crystal & space group & case & method & remark & atomic volume [Å^3/atom] & expt. \\
\hline
C5H8BrIN2OTe & P-1 & - & r2SCAN+D3(BJ) & - & 13.8 & - \\
tetragonal ordered Hf$_{3}$Zr$_{0.5}$Ti$_{0.5}$As & No. 123 & - & PBEsol & - & 23.5 & - \\
bcc Ar & - & - & r2SCAN+D3(BJ) & - & 38.1 & - \\
Hf3RhCo4Ir4 & P2/m & - & r2SCAN & - & 14.6 & - \\
hexagonal Ti$_{6}$CuGa$_{2}$ & No. 189 & - & r2SCAN & - & 16.1 & - \\
MgS & P3m1 & - & r2SCAN & - & 22.7 & MgS (Fm-3m): volume = 17.61 Å³/atom (diffraction) \\
PtSSe & P3m1 & +3% biaxial strain in the (0001) plane & rev-vdW-DF2 & - & 19.5 & - \\
C20H12N4S4 & C2/c & - & r2SCAN+D3(BJ)-ATM & - & 11.0 & volume = 11.37 Å³/atom (293 K, diffraction) \\
trigonal Ni$_{2}$Au$_{3}$CuSn$_{6}$ & No. 163 & P = 12 GPa & PET-MAD-S 1.6 (machine-learned potential) & - & 18.0 & - \\
Ta2W3 & R-3m & - & PET-OMAD-S (machine-learned potential) & - & 16.4 & - \\
cubic YAl$_{12}$ & No. 225 & - & r2SCAN & - & 24.7 & - \\
orthorhombic FeNiB$_{2}$ & No. 38 & - & PBEsol & - & 7.8 & - \\
C5H4N2O3Se2 & P-1 & at 3 GPa & HSE06+D3 & - & 10.5 & - \\
monoclinic FeAuBi$_{4}$ & No. 10 & - & PBEsol & - & 25.3 & - \\
rhombohedral ErPdO$_{2}$ & No. 166 & - & PBEsol & - & 15.1 & - \\
monoclinic Ba$_{6}$Se$_{4}$S & No. 12 & - & r2SCAN & - & 39.2 & - \\
tetragonal Y$_{4}$TiN$_{5}$ & No. 87 & - & BEEF-vdW & - & 13.7 & - \\
triclinic ordered HgSnAs$_{0.5}$Sb$_{1.5}$ & No. 1 & - & SevenNet-l3i5 (machine-learned potential) & - & 34.5 & - \\
trigonal Mg$_{2}$SiS$_{4}$ & No. 164 & under uniaxial strain of -1% in the [11$\bar{2}$0] direction & PET-OMat-S+D3(BJ) (machine-learned potential) & - & 19.3 & - \\
trigonal TiCo$_{2}$As$_{2}$ & No. 164 & - & MACE-MPA-0 (machine-learned potential) & - & 15.0 & - \\
trigonal Zn$_{2}$Al$_{2}$Te$_{5}$ & No. 164 & - & r2SCAN+D3(BJ) & - & 28.3 & - \\
hexagonal HfCuIn & No. 189 & (0001) plane strained biaxially by +0.5% & BLYP & - & 19.4 & - \\
orthorhombic CdTiO$_{3}$ & No. 26 & - & PBEsol & - & 11.0 & CdTiO3 (Pna21): volume = 11.03 Å³/atom (diffraction) \\
IrCoNi2Al4 & Pmmm & - & PET-OMat-S (machine-learned potential) & - & 12.5 & - \\
rhombohedral Ga$_{4}$BAs$_{4}$Sb & No. 160 & - & r2SCAN & - & 22.2 & - \\
wurtzite MgTe & P63mc & - & HSE06+D3 & - & 33.1 & volume = 33.00 Å³/atom (diffraction) \\
HfAlPd6 & P4/mmm & - & PBEsol & - & 14.9 & - \\
Al2Ni & I4/mcm & - & r2SCAN & - & 13.6 & - \\
tetragonal TiFeBC & No. 129 & - & PBEsol & not the ground state & 9.5 & - \\
rhombohedral ordered Cd$_{0.75}$Hg$_{0.25}$S & No. 160 & - & SevenNet-0 (machine-learned potential) & - & 26.5 & - \\
orthorhombic C$_{4}$H$_{16}$Cl$_{6}$N$_{2}$Pt & No. 71 & under uniaxial strain of -0.8% in the [100] direction & r2SCAN+rVV10 & - & 13.1 & - \\
Mn5Fe & Cmmm & - & HSE06 & - & 16.5 & - \\